ordered PbHf$_{0.5}$Zr$_{0.5}$O$_{3}$ (P4/mmm)
functional: DFT (r2SCAN)
remark: doubtful
electron effective mass m*: 0.29 m_0

Sm12Mn6Hg (Im-3)
functional: DFT (PBE)
enthalpy of formation: 0.1 eV atom⁻¹

lead iron tantalate (P4/mmm)
functional: AM05
remark: not the ground state; doubtful: it includes the strain energy of another functional's geometry
enthalpy of formation: -1.7 eV atom⁻¹

β-tin(IV) nitride, biaxially strained by +3% in the (0001) plane, cell otherwise fixed
functional: PET-MAD-S 1.6 (machine-learned potential)
remark: without LO-TO splitting
maximum zone-center phonon frequency (no LO-TO splitting): 702 cm^-1

Al$_{3}$In$_{2}$B$_{3}$N$_{8}$ (Pm)
functional: DFT (LDA)
remark: doubtful: it includes the strain energy of another functional's geometry
enthalpy of formation: -1.0 eV atom⁻¹

ordered In$_{0.5}$Ga$_{0.5}$Se, free-standing 2D crystal
functional: HSE06@PBE
remark: doubtful
EA: 4.2 eV

Cd$_{2}$Be (Amm2)
functional: PET-MAD-S 1.6 (machine-learned potential)
remark: without LO-TO splitting
maximum zone-center phonon frequency (no LO-TO splitting): 459 cm^-1

phosphorus, free-standing 2D crystal
functional: DFT (r2SCAN)
mean nearest-neighbour (NN) spacing: 2.244 Å
out-of-plane distance between the outermost atoms: 1.216 Å
lattice constant a: 3.267 Å
average nearest-neighbor distance at the 3-coordinate P site: 2.244 Å

NiSnI6 (No. 146)
functional: DFT (LDA)
remark: doubtful: it includes the strain energy of another functional's geometry
enthalpy of formation: -0.6 eV atom⁻¹

ordered Ta$_{0.5}$Nb$_{0.5}$Si$_{0.75}$Ge$_{0.25}$ (Pm)
functional: DFT (PBEsol)
density of states within about 0.2 eV of the Fermi energy: 0.397 states/eV per atom

Cu2MgHfO4 (P-3m1)
functional: DFT (PBE)
enthalpy of formation: -1.8 eV atom⁻¹

PtWS$_{2}$Te$_{2}$ (Cm)
functional: DFT (PBE)
density of states within about 0.4 eV of the Fermi energy: 0.348 states/eV per atom

Nb$_{2}$Fe$_{2}$Cu$_{2}$O$_{9}$ (P$\bar{3}$c1)
functional: DFT (r2SCAN)
net spin moment: 0.0 Bohr magnetons per atom

δ-HAlO$_{2}$ (Pmn2$_{1}$)
functional: GW (G0W0@PBE)
computed minimum direct band gap: 8.357 eV

BiV$_{2}$LaO$_{6}$ (R32)
functional: PET-OMat-S (machine-learned potential)
mean atomic volume: 13 A^3/atom

Fe$_{3}$MnN (Pm$\bar{3}$m)
functional: DFT (PBEsol)
lattice constant a: 3.751 Å
mass density: 7.439 g/cm³
mean nearest-neighbour (NN) spacing: 2.031 Å
minimum distance from N to its nearest neighbors: 1.876 Å
first-shell N bond distance (max.): 1.876 Å

Al$_{8}$Co$_{2}$InCa (Cmmm)
functional: MACE-MPA-0 (machine-learned potential)
modulus of rigidity (Hill average): 37.51 GPa
VRH-averaged elastic modulus E: 97.01 GPa

NbTaCN (P4/mmm)
functional: DFT (PBE)
remark: without LO-TO splitting
maximum zone-center phonon frequency (no LO-TO splitting): 544 cm^-1

AlB$_{5}$P$_{6}$ (Cm), +1.6% strain along the [100] axis, no transverse cell relaxation
functional: DFT (r2SCAN)
computed VBM–CBM gap: 1.3 eV

ordered MoSe$_{0.5}$S$_{1.5}$, free-standing 2D crystal, uniaxial Δa/a$_{0}$ = -1.2%, with a the shortest lattice vector
functional: HSE06@PBE
computed VBM–CBM gap: 2.3 eV

Nb$_{5}$HfCN$_{5}$ (P3m1), under 4 GPa pressure
functional: DFT (r2SCAN)
lattice constant a: 3.135 Å
unit cell dimension c: 15.29 Å
mass density: 9.252 g/cm³
mean nearest-neighbour (NN) spacing: 2.190 Å
minimum distance from Hf to its nearest neighbors: 2.187 Å
first-shell Hf bond distance (max.): 2.216 Å

CsCl-type CaTl (Pm-3m)
functional: DFT (PBE)
mean atomic volume: 30 A^3/atom
lab value: volume 28.47 Å³/atom (diffraction)

tantalum phosphide (P$\bar{6}$m2), using the MoP cell parameters
functional: MACE-MPA-0 (machine-learned potential)
remark: without LO-TO splitting
maximum zone-center phonon frequency (no LO-TO splitting): 338 cm^-1
lab value: unstrained TaP (non-centrosymmetric body-centred tetragonal (NbAs type), I41md): highest zone-centre phonon 410.9 cm⁻¹ (single crystal, 300 K, polarized micro-Raman)

AgLa$_{3}$GeS$_{7}$ (P6$_{3}$), under biaxial strain of -2% in the (0001) plane
functional: HSE06@PBE
computed VBM–CBM gap: 3.3 eV
lab value: unstrained AgLa3GeS7 (hexagonal, P63): band gap 2.5 eV

In$_{9}$NiCoK (P$\bar{6}$m2), under biaxial strain of -2.4% in the (10$\bar{1}$0) plane
functional: PET-MAD-S 1.6 (machine-learned potential)
strain-induced change in total energy: 8.526 meV per atom
avg. in-plane stress (+ = tension): -2.516 GPa

ordered KTa$_{0.5}$Nb$_{0.5}$O$_{3}$ (P4mm), under biaxial strain of -2% in the (001) plane
functional: vdW-DF-C09
mean atomic volume: 12 A^3/atom

Sn$_{2}$NiCu$_{2}$Ag$_{3}$ (Amm2), under biaxial strain of -0.75% in the (010) plane
functional: RPBE
density of states within about 0.2 eV of the Fermi energy: 0.408 states/eV per atom

Y3In2Al3N8 (Cm)
functional: DFT (r2SCAN)
remark: doubtful: it includes the strain energy of another functional's geometry
enthalpy of formation: -1.1 eV atom⁻¹

CuCd$_{3}$O$_{4}$ (C2/m)
functional: DFT (PBE)
average nearest-neighbor distance at the 2-coordinate Cu site: 2.038 Å

AgCuAl2Se4 (I-4)
functional: PBE+D3(BJ)
hole effective mass (harmonic mean over directions): 0.364 m_0

WSSe (P$\bar{6}$m2), P$\bar{6}$m2 site ordering, fraction of unlike pairs = 5%
functional: PET-OMAD-S+D3(BJ) (machine-learned potential)
ΔE relative to the P$\bar{6}$m2 ordered structure (30% unlike pairs): 1.441 meV per atom

ordered Ba$_{0.5}$Sr$_{0.5}$Hf$_{0.5}$Zr$_{0.5}$O$_{3}$ (Pmmm)
functional: PBE0@PBE
computed VBM–CBM gap: 6.0 eV